First-principles data

According to TPSSh, C$_8$H$_8$Br$_4$ (No. 14) has a calculated smallest direct gap of 4.370 eV.
According to evGW0@r2SCAN, Cl$_2$HgSSb$_2$Se (No. 8) has a calculated smallest direct gap of 2.444 eV.
According to DD-RSH-CAM, Sn2TiO4 (P42/mbc) (+3% uniaxial strain along [110], other dimensions held) has a calculated smallest direct gap of 2.532 eV. In experiments on unstrained Sn2TiO4 (P42/mbc), the band gap is 1.5 eV (powder, surface photovoltage spectroscopy).
According to r2SCAN+D3(BJ), CdI$_3$Li (No. 12) has a calculated smallest direct gap of 3.050 eV.
At the HISS level, Mn2InTaO6 (R3) shows a calculated smallest direct gap of 4.942 eV.
At the DD-r2SCANH level, Fr3KBr4 (Cmmm) (+3% uniaxial strain along [010]) shows a calculated smallest direct gap of 6.707 eV.
According to sX-LDA, wurtzite-stannite CdCu$_2$GeS$_4$ (No. 31) (+1.6% uniaxial strain along [001], other dimensions held) has a calculated smallest direct gap of 1.753 eV. In the lab, unstrained CdCu2GeS4 (orthorhombic, Pmn21) shows a band gap of 2.05 eV.
According to revTPSS, O$_3$PtSr (No. 63) has a calculated smallest direct gap of 1.253 eV.
According to HISS, CO$_2$ (No. 136) (at 4 GPa) has a calculated smallest direct gap of 10.34 eV and a hole mass (harmonic mean over directions) of 2.092 m_e.
At the r2SCAN+D4 level, C$_2$HgN$_2$Se$_2$ (No. 12) shows a calculated smallest direct gap of 2.321 eV.
According to HSE06+D3, Pt$_3$SSe$_9$Sn$_2$ (No. 8) has a calculated smallest direct gap of 1.297 eV.
At the DFT-PBEsol level, Cd$_2$HgS$_4$Zn (No. 6) (+1.5% biaxial strain in the (001) plane) shows a calculated smallest direct gap of 0.663 eV.
According to HSE06+D3, C18H16N2O4 (P-1) has a calculated smallest direct gap of 3.651 eV.
According to MS-PBEl, Ga$_4$O$_8$Ti (No. 12) (at 2 GPa) has a calculated smallest direct gap of 2.994 eV.
At the DFT-HSE06 level, Cd$_3$Hg$_2$Se$_3$Te$_2$ (No. 8) shows a calculated smallest direct gap of 0.652 eV.
At the r2SCAN0 level, C2I4O2Pt2 (C2/c) (at 2 GPa) shows a calculated smallest direct gap of 3.407 eV.
At the DFT-HSE06 level, O$_6$S$_2$Sc$_6$Se (No. 162) shows a calculated smallest direct gap of 2.926 eV.
At the MS-B86bl level, Ga$_2$In$_4$SSe$_5$ (No. 156) (at 4 GPa) shows a calculated smallest direct gap of 0.789 eV.
At the HSE06+D3 level, monoclinic C7H4BrNS (No. 4) shows a calculated smallest direct gap of 3.452 eV.
At the DFT-HSE06 level, Sc2Ga2SnO8 (C2/m) shows a calculated smallest direct gap of 5.101 eV.
According to DFT-r2SCAN, Al$_2$As$_3$Ga$_2$P (No. 216) has a calculated smallest direct gap of 1.578 eV.
At the DFT-HSE06 level, PbHg6Te7 (R3m) shows a calculated smallest direct gap of 0.309 eV.
According to DD-r2SCANH, Mg2AsN3 (Cmc21) (+1.12% shear strain between [100] and [001]) has a calculated smallest direct gap of 5.046 eV and a median energy of the optical transitions of 10.32 eV.
According to optB88-vdW, CdIn$_2$O$_6$Si (No. 146) (+3% uniaxial strain along [0001]) has a calculated smallest direct gap of 1.268 eV.
According to SCAN, B5AlP5As (P3m1) (remark: doubtful: the gap is so narrow that the bands may be crossed or inverted) has a calculated smallest direct gap of 1.535 eV.
According to HSEsol, Cl$_3$Lu (No. 176) (on the lattice of LuBr3) has a calculated smallest direct gap of 5.394 eV.
According to SCAN+rVV10, Hf$_2$S$_6$Se$_4$Sn$_3$ (No. 156) (at 2 GPa) has a calculated smallest direct gap of 1.437 eV.
At the vdW-DF-cx level, HfTi2S6 (C2/m) (on the lattice of HfZr2S6) shows a calculated smallest direct gap of 0.430 eV.
According to DFT-PBEsol, AsN$_5$Sc$_6$ (No. 157) (+1% biaxial strain in the (0001) plane) has a calculated smallest direct gap of 1.779 eV.
At the MS-B86bl level, AlLi$_2$O$_4$Sc (No. 166) shows a calculated smallest direct gap of 3.872 eV.
At the HSE03 level, Mo$_2$S$_2$SeTe (No. 156) (-2% biaxial strain in the (0001) plane) shows a calculated smallest direct gap of 1.655 eV.
According to TASK, F$_6$HfInNa (No. 149) has a calculated smallest direct gap of 6.380 eV.